Calculations on La$_{3}$AlO$_{6}$ in No. 148 with SevenNet-0 (machine-learned potential) yield a Voigt–Reuss–Hill shear modulus of 37.28 GPa, an E$_{VRH}$ of 101.2 GPa, an elastic constant C$_{11}$ of 197.8 GPa, an elastic constant C$_{12}$ of 97.18 GPa, an elastic constant C$_{13}$ of 93.66 GPa and an elastic constant C$_{33}$ of 127.7 GPa.
With MACE-MPA-0 (machine-learned potential), we obtain for Ba$_{2}$RuNbO$_{6}$ in No. 225 a Voigt–Reuss–Hill shear modulus of 65.95 GPa, an E$_{VRH}$ of 173.5 GPa, a ν$_{H}$ of 0.316, a v$_{L}$ (polycrystal) of 6.014 km s⁻¹, a transverse elastic wave velocity in the polycrystal of 3.121 km s⁻¹ and a θ$_{D}$^el of 433.1 K.
With GFN1-xTB (tight binding), we obtain for Sn$_{3}$Si$_{5}$ in No. 35 a Voigt–Reuss–Hill shear modulus of 23.40 GPa, an E$_{VRH}$ of 63.43 GPa, a ν$_{H}$ of 0.355, a Vickers hardness (empirical model) of 3.533 GPa, a v$_{L}$ (polycrystal) of 4.983 km s⁻¹ and a transverse elastic wave velocity in the polycrystal of 2.360 km s⁻¹.
With PET-OMat-S (machine-learned potential), we obtain for ScCd$_{3}$C in No. 221 a Voigt–Reuss–Hill shear modulus of 14.92 GPa, an E$_{VRH}$ of 41.14 GPa, an elastic constant C$_{11}$ of 80.68 GPa, an elastic constant C$_{12}$ of 44.69 GPa and an elastic constant C$_{44}$ of 13.16 GPa.
With EAM (force field), we obtain for Co$_{3}$Ni$_{4}$Cu in No. 156 a Voigt–Reuss–Hill shear modulus of 69.58 GPa, an E$_{VRH}$ of 182.7 GPa, an elastic constant C$_{11}$ of 279.6 GPa, an elastic constant C$_{12}$ of 139.3 GPa, an elastic constant C$_{13}$ of 86.99 GPa and an elastic constant C$_{33}$ of 280.5 GPa.
Calculations on wurtzite gallium mononitride with SevenNet-l3i5 (machine-learned potential) yield a Voigt–Reuss–Hill shear modulus of 94.85 GPa, an E$_{VRH}$ of 241.0 GPa, an elastic constant C$_{11}$ of 313.9 GPa, an elastic constant C$_{12}$ of 129.0 GPa, an elastic constant C$_{13}$ of 86.70 GPa and an elastic constant C$_{33}$ of 343.3 GPa. In the lab, it shows a shear modulus of 121 GPa (hexagonal, Voigt average of measured single-crystal stiffnesses), a Young's modulus of 320 GPa, a C11 of 390 GPa (298 K), a C12 of 145 GPa (wurtzite, single crystal, bulk), a C13 of 106 GPa (single crystal, 300 K) and a C33 of 398 GPa (single crystal, 300 K).
With MACE-MPA-0+D3(BJ) (machine-learned potential), we obtain for PbMg$_{2}$I$_{6}$ in No. 160 a Voigt–Reuss–Hill shear modulus of 9.14 GPa, an E$_{VRH}$ of 23.18 GPa, an elastic constant C$_{11}$ of 39.29 GPa, an elastic constant C$_{12}$ of 14.31 GPa, an elastic constant C$_{13}$ of 7.35 GPa and an elastic constant C$_{33}$ of 21.93 GPa.
With PET-OMat-S (machine-learned potential), we obtain for CuPt-ordered Ga$_{2}$PAs a Voigt–Reuss–Hill shear modulus of 42.74 GPa, an E$_{VRH}$ of 105.4 GPa, an elastic constant C$_{11}$ of 128.9 GPa, an elastic constant C$_{12}$ of 37.86 GPa, an elastic constant C$_{13}$ of 29.37 GPa and an elastic constant C$_{33}$ of 140.9 GPa.